DFT results

formula & space group & functional & result & measured \\
\hline
KTlCl2 & Fm-3m & an optimally tuned hybrid (PBE-based) & tuned short-range exact-exchange admixture 40.1 %; spread of the Wannier function used for tuning 2.47 Å² & - \\
HfTcN & P4/nmm & r²SCAN & ΔH$_f$ -1.3 eV/atom & - \\
tantalum disulfide & C2/m & r²SCAN, from the optical spectrum & intraband plasma energy ħω_p 2.68 eV & TaS2 (P63/mmc): plasma energy 2.98 eV (single crystal, in the basal plane, in-plane reflectivity) \\
Li$_3$H$_2$F & Cmc2$_1$ & r²SCAN & crystallographic density D$_x$ 1.18 g/cc; decomposition energy ΔE$_d$ (compound minus competing phases) 39 meV atom⁻¹; E$_{coh}$ per atom 3.04 eV/atom & - \\
Rb$_2$GeCl$_2$F$_4$ & I4/mmm & r²SCAN & crystallographic density D$_x$ 3.53 g/cc; decomposition energy ΔE$_d$ (compound minus competing phases) 23 meV atom⁻¹; E$_{coh}$ per atom 3.80 eV/atom & - \\
HgSnP2Se6 & P-1, #2 & r²SCANh & magnetic moment per atom 0.0 μ_B/atom & - \\
RbCu$_2$TaS$_4$ & Pma2 & an independent-particle absorption spectrum (r²SCAN, shifted to HSE06's gap) & birefringence at a wavelength of 589 nm 0.270; n(589 nm) 2.30; calculated absorption onset offset E$_{onset}$ − E$_g$ 0.34 eV & - \\
CsPt$_2$S$_3$ & R-3m & r²SCAN+rVV10 & ΔH$_f$ -0.8 eV/atom & - \\